La₂AuO₂ [I4/mmm, No. 139] (in the unit cell of Y₂AuO₂) was studied in HSE06 hybrid DFT, where its calculated E_gap equals 0.00 eV. Sn₆Si₃Ge [R3m, No. 160] was studied in GFN1-xTB (tight binding), where its volume equals 28.9 A^3/atom. B₆Si [R3̄m, No. 166] was studied in r2SCAN meta-GGA, where its formation energy from the elements equals 0.04 eV per atom. In experiments on B6Si (phase not stated), the formation enthalpy is -122 kJ/mol. Within r2SCAN meta-GGA, ZrCu₂Zn [Fm3̄m, No. 225] is found to have a volume of 14.6 A^3/atom. Experimentally, it has a volume of 14.75 Å³/atom (diffraction). Within LDA+SOC, LaPd2Sb [R-3m] (remark: doubtful: it includes the strain energy of another functional's geometry) is found to have a formation energy from the elements of -0.82 eV per atom. Within HSE06 hybrid DFT, NaInH₄ [Cmcm, No. 63] is found to have a calculated minimum direct energy gap of 5.620 eV and a directional harmonic mean hole mass ⟨1/mh*⟩⁻¹ of 0.962 mₑ. BSe [R3̄m, No. 166] (in the unit cell of BS) was studied in SG4 (remark: doubtful: a control may not isolate what it is meant to, or may not be quite as described), where its calculated minimum direct energy gap equals 3.292 eV. Within HSE06 hybrid DFT, Hf₂AlN₃ [Immm, No. 71] is found to have a calculated E_gap of 0.00 eV. Within MACE-MPA-0 (machine-learned potential), Ni₈Al₃B [P422, No. 89] is found to have a formation energy from the elements of -0.21 eV per atom. Rb₂MnF₄ [I4/mmm, No. 139] was studied in r2SCAN meta-GGA, where its volume equals 17.6 A^3/atom. Within HSE06 hybrid DFT, GaAl₃BAs₅ [R3m, No. 160] (under biaxial strain of -0.75% in the (0001) plane) is found to have a volume of 20.9 A^3/atom. Within r2SCAN meta-GGA, SiO₂ [P2₁/c, No. 14] (under biaxial strain of +1.5% in the (100) plane) is found to have a lowest q = 0 optical phonon frequency ν_opt (minus sign if imaginary) of 25.02 cm⁻¹, a one-third of the trace of the high-frequency dielectric tensor of 2.143 and a long-wavelength index of refraction (isotropic average) of 1.464. Experimentally, unstrained SiO2 (amorphous) has an electronic permittivity of 2.098 (extrapolated from visible refractive index, refractive index dispersion). Experimentally, unstrained SiO2 (quartz, P3121) has a refractive index of 1.5 (rounded). Within DSH, Zr₃GeO₈ [Pmmm, No. 47] is found to have a calculated minimum direct energy gap of 4.132 eV. SiN2 [Pa-3] (+1.2% biaxial strain in the (001) plane) was studied in PBE0, where its calculated minimum direct energy gap equals 7.982 eV. CdZn₆Te₇ [R3m, No. 160] was studied in DD-r²SCANH, where its calculated minimum direct energy gap equals 2.183 eV. Within PET-OMat-S+D3(BJ) (machine-learned potential), In3GaB2As6 [P3m1] is found to have a formation energy from the elements of 0.14 eV per atom. InSbO₄ [I4₁/amd, No. 141] was studied in DD-RSH-CAM, where its calculated E_gap equals 3.41 eV. Cu₅AuGa₂ [I4/mmm, No. 139] was studied in PET-OMAD-S (machine-learned potential), where its bulk modulus K equals 132 GPa. Within GGA-PBEsol, L10 VPt is found to have a volume of 13.8 A^3/atom. When it is measured, the volume is 14.08 Å³/atom (diffraction). Within GAM, Ag₆InSn [P6̄m2, No. 187] is found to have a volume of 20.2 A^3/atom. Within GGA-PBEsol, Ag₃BiS₄ [I4̄2m, No. 121] (in the unit cell of Ag₃BiSe₄) is found to have a density of states N(E) averaged over approximately EF ± 0.2 eV of 0.739 states/eV per atom. Within SevenNet-l3i5 (machine-learned potential), EuAg₂Zn₂ [I4/mmm, No. 139] is found to have a formation energy from the elements of -0.27 eV per atom. Within GGA-PBEsol, Nb4CN2 [I-4m2] is found to have a C33 of 569.9 GPa, a C44 of 109.7 GPa, a Poisson's ratio (Hill) of 0.270, an isotropic aggregate VP of 7.817 km s⁻¹, a polycrystalline transverse sound velocity of 4.392 km s⁻¹ and a Debye temperature ΘD from the average sound velocity of 637.1 K. CoCuPd8 [Cmmm] (at 9 GPa) was studied in GAM, where its magnetic moment equals 0.44 μB/atom. Within vdW-DF2, NaInS₂ [R3̄m, No. 166] is found to have a calculated minimum direct energy gap of 1.465 eV. Within HSE06 hybrid DFT, CaYPdAg [F4̄3m, No. 216] (remark: without LO-TO splitting) is found to have a highest phonon wavenumber at q = 0 (without LO–TO splitting) of 201 cm⁻¹. TiSiC₂ [P3m1, No. 156] (external pressure of 12 GPa) was studied in HSE06 hybrid DFT, where its relative change in volume ΔV/V0 equals -5.697 %. Ca₂CuB [R3m, No. 160] was studied in SevenNet-l3i5 (machine-learned potential), where its volume equals 23.0 A^3/atom. Ca2Bi2O7 [C2/m] (on the lattice of Ca2V2O7) was studied in r²SCAN+D3(BJ), where its lowest q = 0 optical phonon frequency ν_opt (minus sign if imaginary) equals -109.1 cm⁻¹. Within r2SCAN meta-GGA, HgZn₃S₂Se₂ [Pm, No. 6] (under uniaxial strain of +3% in the [100] direction, other dimensions fixed) is found to have a lowest q = 0 optical phonon frequency ν_opt (minus sign if imaginary) of 32.54 cm⁻¹. Within GLLB-SC, GaAl₂N₃ [Imm2, No. 44] is found to have a calculated E_gap of 5.15 eV. Measurements on GaAl2N3 (alloy, P63mc) find a band gap of 4.87 eV (film, optical transmittance and reflectance). Within HSE06 hybrid DFT, SrPdAl3 [I4mm] (remark: without LO-TO splitting) is found to have a highest phonon wavenumber at q = 0 (without LO–TO splitting) of 287 cm⁻¹.